1. InSnI3 [Pnma]: r2SCAN+rVV10 bulk modulus K 19 GPa
2. V2IrO6 [P4_2/mnm]: r²SCAN bulk modulus K 257 GPa
3. CsAuP [Cmce]: r2SCAN+rVV10 bulk modulus K 27 GPa
4. ZrNbGe [I4/mmm]: PBEsol bulk modulus K 157 GPa
5. hexagonal GaTe: r2SCAN+rVV10 bulk modulus K 26 GPa; vs experiment: GaTe (C2/m): bulk modulus 30 GPa (lattice constants under pressure)
6. Ni2SrP2 [I4/mmm]: r²SCAN bulk modulus K 82 GPa
7. CoThGe3 [I4mm]: r²SCAN bulk modulus K 116 GPa
8. Cd2Se7O16 [P1]: r²SCAN bulk modulus K 21 GPa
9. CdLaPO [P4/nmm]: r²SCAN bulk modulus K 73 GPa
10. BeZnTe2 [I-42d]: r²SCAN bulk modulus K 54 GPa
11. MnRhZr2Te2 [P-4m2]: r2SCAN+rVV10 bulk modulus K 147 GPa
12. Cs2CaP2O6 [R-3m]: r2SCAN+rVV10 bulk modulus K 72 GPa
13. B3O2F5 [P2_1]: r²SCAN bulk modulus K 21 GPa
14. MgEuSr2Si2O8 [P-1]: r²SCAN bulk modulus K 111 GPa
15. ordered Cd0.5Zn0.5Se [P-4m2]: r2SCAN+rVV10 bulk modulus K 60 GPa
16. LiPt5Cu2Zn2H2 [P4/mmm]: PBEsol bulk modulus K 181 GPa